First-principles data

Sr2Mn(PO4)(P2O7) in P21/c by r2SCAN+U → formation energy per atom -2.85 eV atom⁻¹
AgSrScSe3 in Cmcm by r2SCAN+rVV10 → atomic volume 23.7 Å³/atom
cubic CaGeO3 perovskite by r2SCAN+rVV10 → atomic volume 10.3 Å³/atom [lab value: CaGeO3 (Pnma): volume = 10.32 Å³/atom (diffraction)]
2H-NbS2 by r2SCAN+D4 (remark: the magnetic order is undecided) → maximum local magnetic moment 0.43 Bohr magnetons, μ_0M_s 0.16 T, absolute value of the spin polarization at E_F 71 %, energy change from FM to the most stable non-FM ordering 1 meV per magnetic atom
TlW6Br9Cl4 in Imm2 by a fit to the RPA's screening (on r2SCAN's bands) → inverse range of the dielectric screening 1.22 Å⁻¹
Pb5Bi2O8 in I4/mmm by r2SCAN+rVV10 → atomic volume 18.9 Å³/atom
ScPt2Ga in Cmcm by r²SCAN → calculated energy gap 0.00 eV
K2PoO3 in Cm by HSE → calculated smallest direct band-gap energy E_g,dir 4.56 eV, volumetric mass density 4.71 g/cm³, formation energy ΔE_cp relative to the most competing phases 20 meV/atom